DFT results

## monoclinic Sn$_{3}$Si$_{4}$Ge$_{7}$ (Cm)
GGA-PBE results
formation energy: 0.1 eV per atom

## orthorhombic PtPdGeSi (Pmc2$_{1}$)
r²SCAN results
remark: doubtful: it includes the strain energy of another functional's geometry
formation energy: -0.5 eV per atom

## rhombohedral Sc$_{4}$Al$_{3}$N$_{7}$ (R-3m), ordered R-3m structure with 43% unlike-atom pairs
MACE-MPA-0 (machine-learned potential) results
formation energy: -1.6 eV per atom

## rhombohedral Ga$_{4}$NPAs$_{2}$ (R3m)
LDA results
remark: doubtful: it includes the strain energy of another functional's geometry
formation energy: -0.3 eV per atom

## trigonal Si$_{2}$CGe (P3m1)
rev-vdW-DF2 results
formation energy: 0.2 eV per atom

## hexagonal TaReS$_{2}$Te$_{2}$ (P-6m2)
rev-vdW-DF2 results
formation energy: -0.5 eV per atom

## tetragonal ordered CdSe$_{0.5}$Te$_{0.5}$ (P-4m2)
PET-MAD-S 1.6+D3(BJ) (machine-learned potential) results
formation energy: -0.6 eV per atom

## orthorhombic ordered Zr$_{0.125}$Hf$_{0.875}$Si (Pmmm)
WC results
remark: doubtful: it includes the strain energy of another functional's geometry
formation energy: -0.5 eV per atom

## Co4GeSi (P-6m2)
RPBE results
remark: doubtful: it includes the strain energy of another functional's geometry
formation energy: -0.2 eV per atom

## trigonal ordered ZrS$_{0.25}$Se$_{0.25}$Te$_{1.5}$ (P3m1)
optB88-vdW results
remark: doubtful: it includes the strain energy of another functional's geometry
formation energy: -1.0 eV per atom

## tetragonal ZrSiGe$_{2}$ (P-4m2)
LDA results
formation energy: 0.3 eV per atom

## titanium bismuth iron oxide (TiBiFe2O6) (R3, rhombohedral)
GGA-PBE results
remark: doubtful: it includes the strain energy of another functional's geometry
formation energy: -1.7 eV per atom

## trigonal Sn$_{4}$SiC$_{3}$ (P3m1)
rev-vdW-DF2 results
formation energy: 0.9 eV per atom

## orthorhombic KBiZr$_{2}$O$_{6}$ (Amm2)
GGA-PBEsol results
remark: doubtful: it includes the strain energy of another functional's geometry
formation energy: -2.7 eV per atom

## MoSeTe (P3m1)
LDA results
remark: doubtful: it includes the strain energy of another functional's geometry
formation energy: -0.5 eV per atom

## cubic LiAlPtSn (F-43m)
WC results
formation energy: -0.6 eV per atom

## AuAg2AsO4 (I-42m)
SevenNet-l3i5 (machine-learned potential) results
formation energy: -0.5 eV per atom

## trigonal Fe$_{3}$PtSeTe$_{3}$ (P3m1)
GGA-PBE results
remark: doubtful: it includes the strain energy of another functional's geometry
formation energy: 0.0 eV per atom

## tetragonal CuPbBi$_{2}$ (P4/mmm)
PET-OMat-S (machine-learned potential) results
formation energy: 0.2 eV per atom

## rhombohedral Cs$_{2}$CdS$_{2}$O$_{6}$ (R-3m)
GGA-PBEsol results
formation energy: -1.6 eV per atom

## Sc2InN3 (C2/m)
LDA results
formation energy: -1.5 eV per atom

## SnSi5 (P3m1)
LDA results
formation energy: 0.1 eV per atom

## trigonal In$_{5}$GaSb$_{6}$ (P3m1)
PBE+D3 results
remark: doubtful: it includes the strain energy of another functional's geometry
formation energy: -0.1 eV per atom

## Na2SnWO6 (R-3)
r²SCAN results
remark: doubtful: it includes the strain energy of another functional's geometry
formation energy: -2.1 eV per atom

## CsCl-type cobalt monosilicide
revPBE results
formation energy: -0.3 eV per atom
experiment: CoSi (P213): formation enthalpy -95 kJ/mol, or -0.49 eV per atom (give or take 0.021, at 298 K, by Knudsen effusion mass spectrometry)

## monoclinic W$_{5}$Mo$_{2}$C$_{7}$ (Cm)
vdW-DF-cx results
remark: doubtful: it includes the strain energy of another functional's geometry
formation energy: -0.2 eV per atom

## hexagonal LiBaP (P-62m)
MACE-MPA-0 (machine-learned potential) results
formation energy: -0.8 eV per atom

## orthorhombic ordered In$_{0.75}$Ga$_{0.25}$P (Cmmm)
GGA-PBEsol results
formation energy: 0.0 eV per atom

## monoclinic MgGeTe$_{3}$ (Pm)
rev-vdW-DF2 results
formation energy: -0.3 eV per atom

## trigonal RuCoPdSi$_{6}$ (P3m1)
GGA-PBEsol results
formation energy: -0.4 eV per atom

## Pb2ZrTiO6 (Amm2)
LDA results
formation energy: -2.7 eV per atom

## rhombohedral CoNiSi$_{2}$Ge$_{2}$ (R-3m)
PET-OMat-S (machine-learned potential) results
formation energy: -0.3 eV per atom